Simulation summary

GGA-PBEsol gives Heusler VCo2Si a mass density of 7.436 g/cm^3, a mean nearest-neighbor separation of 2.426 Å, a lattice constant a of 5.603 Å and a mean distance between the silicon site and the 8 closest atoms of 2.426 Å. When it is measured, a = 5.659 Å.
r2SCAN meta-GGA predicts that La3Pd4Pb4 in Immm has a mass density of 9.859 g/cm^3, a mean nearest-neighbor separation of 2.862 Å, a lattice constant a of 4.163 Å, a b of 4.914 Å, a cell length c of 27.52 Å and an average Pb-site bond length (first coordination sphere) of 2.769 Å.
r2SCAN meta-GGA gives CdSe2 in Fm-3m a mass density of 6.049 g/cm^3, a mean nearest-neighbor separation of 2.889 Å, a lattice constant a of 6.671 Å and a mean distance between the cadmium site and the 8 closest atoms of 2.889 Å.
r2SCAN meta-GGA gives VNb5Sn2 in P-4m2 a mass density of 8.630 g/cm^3, a mean nearest-neighbor separation of 2.681 Å, a lattice constant a of 5.245 Å, a cell length c of 5.267 Å and an average Nb-site bond length (first coordination sphere) of 3.040 Å.
r2SCAN meta-GGA gives Rb4ZnCdGeSn in Cm (Cm-ordered, unlike-pair fraction 50%) a mass density of 3.839 g/cm^3, a mean nearest-neighbor separation of 3.136 Å, a lattice constant a of 15.71 Å, a b of 11.19 Å, a cell length c of 10.55 Å and a β angle of the conventional unit cell of 95.63 degrees.
HSE06 hybrid DFT gives H8Co3P2O12 in P2_1/c a mass density of 3.316 g/cm^3, a mean nearest-neighbor separation of 1.332 Å, a lattice constant a of 9.191 Å, a b of 4.630 Å, a cell length c of 10.50 Å and a β angle of the conventional unit cell of 100.5 degrees.
r2SCAN meta-GGA gives MgLi5 in P-62m a mass density of 0.806 g/cm^3, a mean nearest-neighbor separation of 3.043 Å, a lattice constant a of 5.285 Å, a cell length c of 5.028 Å and a mean distance between the lithium site and the 12 closest atoms of 3.059 Å.
r2SCAN meta-GGA predicts that Pb3CdS3Se in R3m has a mass density of 7.370 g/cm^3, a mean nearest-neighbor separation of 2.918 Å, a lattice constant a of 4.165 Å, a cell length c of 40.90 Å and a mean distance between the cadmium site and the 6 closest atoms of 2.801 Å.
HSE06 hybrid DFT gives NaAlS2 in I-42d a mass density of 2.088 g/cm^3, a mean nearest-neighbor separation of 2.387 Å, a lattice constant a of 6.252 Å, a cell length c of 9.285 Å and a mean distance between the sodium site and the 4 closest atoms of 2.784 Å.
r2SCAN meta-GGA gives Mg2GeSiP4 in I-4 a mass density of 2.654 g/cm^3, a mean nearest-neighbor separation of 2.332 Å, a lattice constant a of 5.735 Å, a cell length c of 10.39 Å and a mean distance between the magnesium site and the 4 closest atoms of 2.539 Å.
GGA-PBEsol gives Sr2CoPd3Zn4 in P-4m2 a mass density of 7.222 g/cm^3, a mean nearest-neighbor separation of 2.650 Å, a lattice constant a of 4.261 Å, a cell length c of 10.32 Å and an average Zn-site bond length (first coordination sphere) of 2.505 Å.
r2SCAN meta-GGA gives ScTi3Bi2P2 in P-3m1 (P3m1 order with 2% unlike pairs) a mass density of 7.054 g/cm^3 and a mean nearest-neighbor separation of 2.600 Å.